Simulation summary

- calcium metaplumbate(100) surface (Pnma, #62), 8.9-Å-thick slab: PBEsol surface energy σ 1.05 J/m²
- ScAl2Si(100) surface (I-4m2, #119), 9.7-Å-thick slab: HSE06 (remark: doubtful: it includes the strain energy of another functional's geometry) surface energy σ 1.32 J/m²
- ScV2B6 (P6/mmm, #191), neutral missing vanadium atom (Va_V), 27-atom cell, chemical potentials of the pure elements: r2SCAN formation energy 3.76 eV
- LuCuAs2 (P4/nmm, #129): PBEsol formation energy per atom -0.79 eV per atom
- In2B5N7 (Cm, #8), Cd-on-In substitution (CdIn) (site 2 of 2), x_Cd = 16.7%: revPBE0 (remark: doubtful) cell spin magnetic moment 0.000 μ_B, maximum site-projected spin moment 0.149 μ_B
- KNaEuNbO5 (P4/nmm), (100) surface, 5.6 Å film: r2SCAN magnetic moment 0.67 Bohr magnetons per atom
- LaNi2BiAs(100) surface (P4/nmm, #129), 4.4-Å-thick slab: PBEsol (remark: doubtful: the cells may differ in a second way, such as a distortion that only some of them made, so their differences needn't come from the stated change) surface energy σ 0.84 J/m²
- Ca2ZnGa4Al3 (P-4m2, #115), neutral Ga self-interstitial (Ga_i), supercell size: 30 atoms: HSE06 density of states within about 0.4 eV of the Fermi energy 0.215 states/eV per atom
- silver aluminum disulfide (P3m1, #156), Sn-on-Al substitution (SnAl), on 1 of 9 sublattice sites: r2SCAN calculated largest gap near E_F 1.437 eV, calculated HOMO-LUMO gap 0.000 eV [lab value: undoped AgAlS2 (I-42d): band gap = 3.13 eV (single crystal, room-temperature gap)]
- HfNb2Mo8 (C2/m, #12): MACE-MPA-0 (machine-learned potential) G_VRH 92.04 GPa, polycrystalline Young's modulus (Hill) 248.4 GPa, ν_H 0.349, polycrystalline longitudinal sound velocity 6.209 km/s, transverse acoustic velocity v_T in polycrystalline form 2.988 km/s, Debye temperature derived from elastic moduli 392.2 K
- Ta2WB2 (P4/mbm), (100) surface, 15.2 Å film: PBEsol density of states within about 0.2 eV of the Fermi energy 0.412 states/eV per atom
- GeSi7 (P2/c), neutral Si vacancy (site 2 of 4), 32-atom cell: r2SCAN average outward breathing displacement of the defect's nearest neighbours -0.239 Å, maximum change in position of a host atom 0.360 Å
- Ba2IrO4 (I4/mmm, #139): LDA (remark: doubtful: it includes the strain energy of another functional's geometry) formation energy per atom -2.38 eV per atom
- Cu2AgAl3 (P4/mmm, #123): vdW-DF3-opt2 calculated E_g 0.00 eV
- Zn2OS(110) surface (I-42d, #122), 3.5-Å-thick slab: rMS-RPBEl electron affinity (EA) 3.15 eV
- L21 FeCo2Ge, Zr-on-Fe substitution (ZrFe), on 1 of 8 sublattice sites: r2SCAN density of states within about 0.4 eV of the Fermi energy 0.276 states/eV per atom, spin polarization P close to the Fermi level 28.69 %, cell spin magnetic moment 44 μ_B, maximum site-projected spin moment 3.090 μ_B